First-principles data

| crystal | symmetry | system | theory | remark | result | measured |
|---|---|---|---|---|---|---|
| Mg2LaSbO6 | R3 | - | r²SCAN | - | hole mass (harmonic mean over directions) 2.417 m_e; shear modulus (Hill average) 66.74 GPa; Young's modulus (Hill average) 170.8 GPa; elastic constant C11 248.6 GPa; elastic constant C12 103.4 GPa | - |
| CuHgLiS4Si | I-4 | - | mBEEF | doubtful | hole mass (harmonic mean over directions) 3.421 m_e | - |
| sulfur(VI) oxide | P21/c | - | LDA | - | hole mass (harmonic mean over directions) 3.364 m_e | - |
| Ga2AlP3 | Cm | +1% biaxial strain in the (010) plane | mBJ | - | hole mass (harmonic mean over directions) 0.395 m_e | - |
| tungsten(IV) selenide | P-6m2 | shear strain of +5.4% between the [11-20] and [1-100] directions | LDA | - | hole mass (harmonic mean over directions) 0.979 m_e | WSe2 (1H monolayer, P63/mmc): hole mass = 0.42 m_e (monolayer, doped, scanning SET compressibility) |
| Li2MgS4Sn | I-4 | - | mBEEF | - | hole mass (harmonic mean over directions) 0.923 m_e | - |
| cesium trifluorostannate | R3c | in the CsPbF3 lattice | PBEsol | - | hole mass (harmonic mean over directions) 0.886 m_e | - |
| MgZn6S6Se | R3m | at 1 GPa | SG4 | - | hole mass (harmonic mean over directions) 0.420 m_e | - |
| C3H5N3O8 | Cmc21 | (001)-plane biaxial strain: -1.5%, cell clamped out of plane | r2SCAN+D3(BJ) | doubtful | hole mass (harmonic mean over directions) 5.234 m_e | - |
| Ga2Na2SeTe3 | Fmm2 | (010)-plane biaxial strain: +2.4%, cell clamped out of plane | PBEsol | - | hole mass (harmonic mean over directions) 0.497 m_e; energy relative to the unstrained cell 5.837 meV/atom; mean in-plane stress, positive in tension 1.534 GPa | - |
| Br3CdIn | Pnma | in the MgInBr3 lattice | PBEsol | - | hole mass (harmonic mean over directions) 0.807 m_e | - |
| zirconium(IV) silicate | Cmmm | - | AM05 | - | hole mass (harmonic mean over directions) 1.651 m_e | - |
| Cd3Hg2O6Zn | C2/c | - | AK13 | doubtful | hole mass (harmonic mean over directions) 1.246 m_e | - |
| Cs2Eu2AsSb | P4mm | - | r²SCAN | doubtful: the gap is so narrow that the bands may be inverted | hole mass (harmonic mean over directions) 7.306 m_e | - |
| F6SrZn2 | C2/m | - | r²SCAN | doubtful | hole mass (harmonic mean over directions) 5.410 m_e | - |
| C4H4Cl2 | P-1 | under 1.5 GPa | rVV10 | doubtful | hole mass (harmonic mean over directions) 2.847 m_e | - |
| CsKSeTe | P3m1 | under uniaxial strain of +2.4% in the [11-20] direction, other dimensions fixed | r²SCAN | - | hole mass (harmonic mean over directions) 1.832 m_e; energy relative to the unstrained cell 1.682 meV/atom; uniaxial stress, positive in tension 0.535 GPa | - |
| BiLiO6Sc2 | R3 | (0001)-plane biaxial strain: -2.25%, cell clamped out of plane | r2SCAN+rVV10+SOC | doubtful | hole mass (harmonic mean over directions) 1.798 m_e | - |
| Ga7AlTe2Se6 | P3m1 | -1% uniaxial strain along [1-100] | r2SCAN+D3(BJ) | - | hole mass (harmonic mean over directions) 0.354 m_e; energy relative to the unstrained cell 0.722 meV/atom; uniaxial stress, positive in tension -0.870 GPa | - |
| Cl6HgKTl | P312 | - | BLYP | doubtful | hole mass (harmonic mean over directions) 3.438 m_e | - |
| RhC6N6H3 | P-31m | - | revTPSS | - | hole mass (harmonic mean over directions) 2.902 m_e | - |
| calcium zirconium trioxide | I4/mcm | - | PBEsol | doubtful | hole mass (harmonic mean over directions) 0.817 m_e | - |
| GeLi2Se4Sn | Cm | - | r²SCAN | doubtful | hole mass (harmonic mean over directions) 0.490 m_e | - |
| Al2B3Ga2N7 | Imm2 | - | PBEsol | - | hole mass (harmonic mean over directions) 0.820 m_e; shear modulus (Hill average) 167.0 GPa; Young's modulus (Hill average) 411.2 GPa; Poisson's ratio (Hill average) 0.232; Vickers hardness (empirical estimate) 25.21 GPa | - |
| PtS4Zr | P2/m | uniaxial strain ε = +1% along [001] | rVV10 | doubtful | hole mass (harmonic mean over directions) 0.646 m_e | - |
| W4Se5O3 | Cm | - | r2SCAN+D3(BJ) | - | hole mass (harmonic mean over directions) 0.751 m_e | - |
| PbRuO3 | P21/m | - | r2SCAN+D3(BJ) | - | hole mass (harmonic mean over directions) 0.631 m_e | - |
| AuC3ClF5N | P21/m | - | r2SCAN+D4 | doubtful | hole mass (harmonic mean over directions) 4.950 m_e | - |
| ordered ZnS0.6Se0.4 | R3m | uniaxial strain ε = -2.25% along [0001] | mBJ | - | hole mass (harmonic mean over directions) 0.573 m_e | - |
| SrGeOSe2 | P212121 | - | PBEsol | - | hole mass (harmonic mean over directions) 0.663 m_e | - |
| K2H2Te | C2/c | - | PBEsol+D3(BJ) | - | hole mass (harmonic mean over directions) 2.804 m_e | - |
| As3N5 | C2/c | under 10 GPa | r²SCAN | doubtful: the cell's symmetry or starting geometry may have kept it from a lower structure | hole mass (harmonic mean over directions) 0.773 m_e | - |